DFT results

Within r²SCAN, a (001)-oriented surface of scheelite-type BaMoO₄ (#88) (6.3 Å thick) is found to have a surface energy of 0.42 J/m2.
Sr₄Sb₂O (#107) was studied in MACE-MPA-0 (machine-learned potential) (remark: doubtful), where its incompressibility equals 41 GPa.
Within r²SCAN, Si substituting for Al (site 1 of 6) in In2Al6As7Sb (P3m1) (1 in 18) (remark: doubtful) is found to have a total spin magnetic moment of the cell of 0.229 μ_B and a largest local spin magnetic moment μ_spin of 0.045 μ_B.
Within MACE-MPA-0 (machine-learned potential), an I_Te center (next to 3 In, 2 Pb and 1 Th) in ThIn₂PbTe₄ (#10) (site fraction 1/16) is found to have a substitution energy E_sub of -0.18 eV.
Within r²SCAN, In₅Al₂P₅Sb₂ (#160) is found to have an E_f of -0.33 eV/atom.
Within PBEsol, a neutral Zn_Se center (site 3 of 3) in Y₆ZnSe₅ (#12) (cell size N_atoms = 36) is found to have a density of states within about 0.4 eV of the Fermi energy of 0.420 states/eV per atom.
A neutral Co-on-Si antisite in Y3CoAl3Si2 (P31m) (27-atom cell, from the pure elements) was studied in SCAN (remark: doubtful: it includes the strain energy of another functional's geometry), where its ΔEf equals 1.68 eV.
Within r²SCAN, a neutral Va_O center (2-fold site) in a sheet of WMo₂O₈ (cell size N_atoms = 33) is found to have a vertical distance between the top and bottom atoms of 6.799 Å, an average outward breathing displacement of the defect's nearest neighbours of -0.583 Å and a max. displacement of host atoms of 1.117 Å.
In the lab, Ba2LuIrO6 (Fm-3m) shows a = 8.284 Å (4 K, neutron powder diffraction). Ba₂LuIrO₆ (#225) was studied in r²SCAN, where its unit-cell edge length a equals 8.285 Å.
Ag2SbAlS4 (P1) was studied in HSE06, where its calculated largest gap near EF equals 1.797 eV and its calculated electronic gap between occupied and empty levels equals 1.797 eV.
Within r2SCAN+D3(BJ)-ATM, an isolated sheet of ZrS₂I₂ (#2) (number of layers: 2) is found to have a calculated lowest direct band-gap energy E_dir of 1.649 eV.
Within PBEsol, a S_N center (next to 2 Hf and 4 Y) in Y₄HfN₅ (#87) (site fraction 1/15) is found to have a density of states within about 0.4 eV of the Fermi energy of 0.165 states/eV per atom.
A neutral Va_P center (site 1 of 2) in K₂P₃ (#70) (cell size N_atoms = 40) was studied in TASK, where its total spin magnetic moment of the cell equals 1 μ_B and its largest local spin magnetic moment μ_spin equals 0.160 μ_B.
A (100)-oriented surface of LaZnAl (#62) (11.5 Å thick) was studied in r²SCAN, where its mean NN distance equals 2.774 Å, its extent of the slab's atomic coordinates along the surface normal equals 10.49 Å and its shortest interatomic distance d_min equals 2.618 Å.
Te substituting for I (3-fold site) in SrI2 (Pbca) (1 in 16) was studied in B1WC (remark: doubtful: differences from other cells or methods may come from unequal k-meshes, smearings or other settings), where its largest local spin magnetic moment μ_spin equals 0.562 μ_B.
Within r²SCAN, UFe₂Si₂ (#139) is found to have a net magnetic moment μ of 0.31 μ_B/atom.
Within OFR2, HfPtSe₂Te₂ (#164) is found to have a density of states within about 0.4 eV of the Fermi energy of 0.190 states/eV per atom.
A (101̄1)-oriented surface of Pt₂CuIn₄ (#166) (3.7 Å thick) was studied in r²SCAN, where its surface energy equals 0.80 J/m2.
Within MACE-MPA-0 (machine-learned potential), the (100) surface of ErSF (P4/nmm) (3.7 Å film) (remark: not the ground state) is found to have a surface energy of 0.40 J/m2.
A (101)-oriented surface of Ca₄SnP (#123) (8.2 Å thick) was studied in HSE06 (remark: doubtful: it includes the strain energy of another functional's geometry), where its surface energy equals 0.49 J/m2.
Within r²SCAN, a neutral Sn_Ge center (site 2 of 6) in ordered Sn₀.₄Ge₀.₆ (#8) (tin-rich, 30 atoms/cell) is found to have a ΔEf of 0.28 eV.
PtPbAsO₆ (#149) was studied in r²SCAN, where its density of states within about 0.4 eV of the Fermi energy equals 0.314 states/eV per atom.
Within LDA, a neutral Sb_N center in Ga₄NP₂Sb (#156) (cell size N_atoms = 32) is found to have a density of states within about 0.4 eV of the Fermi energy of 0.129 states/eV per atom.
Within HSE06, a (100)-oriented surface of Ta₅Mo₂ (#139) (4.8 Å thick) is found to have a work function of 3.69 eV.
Within r²SCAN, a neutral Pd vacancy (site 2 of 5) in Hf3Pd12Ag (P4/mmm) (32-atom cell, from the pure elements) is found to have a ΔEf of 1.43 eV.
A neutral Zn_Ti center in MgTi₂Pt₂CuZn₂ (#115) (cell size N_atoms = 32) was studied in BEEF-vdW, where its density of states within about 0.4 eV of the Fermi energy equals 0.572 states/eV per atom.
A neutral Va_O center (site 3 of 8) in BiTeO₄ (#9) (vs. pure elements, 24 atoms/cell) was studied in PBEsol, where its ΔEf equals 2.11 eV.
Within HSE06, a (110)-oriented surface of MgSc₃Ru₂ (#123) (9.1 Å thick) is found to have a calculated energy gap of 0.00 eV.
An Y_Mg center (site 3 of 3) in ordered Mg₀.₃₇₅Zn₀.₆₂₅O (#160) (site fraction 1/9) was studied in r²SCAN, where its substitution energy E_sub equals 0.01 eV.
A neutral H interstitial in BaGa3Al4 (P4/mmm) (32-atom cell) was studied in PBEsol, where its density of states within about 0.4 eV of the Fermi energy equals 0.247 states/eV per atom.
A Se_Te center (site 1 of 3) in ordered Sc₂S₀.₅Te₂.₅ (#2) (site fraction 1/15) was studied in OFR2 (remark: doubtful: it includes the strain energy of another functional's geometry), where its substitution energy E_sub equals -0.71 eV.
Within r²SCAN, a Pt_Pd center (10-fold site) in ScPd₇P₂ (#139) (site fraction 1/35) is found to have a unit-cell edge length a of 3.969 Å, a unit-cell edge length c of 19.52 Å, a mean dopant-site bond length (CN = 10) of 2.679 Å and a lattice volume change on a per-atom basis of 0.017 %.